Calculated properties

crystal & symmetry & case & theory & result & observed \\
\hline
3C-GaP & - & at 0.5 gigapascals & r²SCAN & computed smallest direct gap 2.333 eV & GaP (F-43m) at ambient pressure: smallest direct gap = 2.78 eV (E0 end point of the alloy series) \\
HfSiC$_2$ & No. 156 & +1.6% (0001) biaxial strain & GGA-PBE & electron effective mass m* 0.32 m_e & - \\
Ti$_2$HfN$_3$ & No. 139 & - & LDA (VWN) & DOS near E$_F$ (about ±0.2 eV) 0.355 states/eV per atom & - \\
AuCu3-type YIn3 & Pm-3m & -3% biaxial strain in the (001) plane & GGA-PBEsol & ab-plane electron-phonon resistivity at 300 K 10.73 μΩ cm; ρ$_c$ (phonon-limited, 300 K) 13.55 μΩ cm; dimensionless electron–phonon coupling λ$_{el}$-ph 0.400; mean free path l$_e$ of conduction electrons at 300 K 10.89 nm & unstrained YIn3 (Pm-3m): resistivity = 8 μΩ cm (single crystal, 295 K, four-wire resistance) \\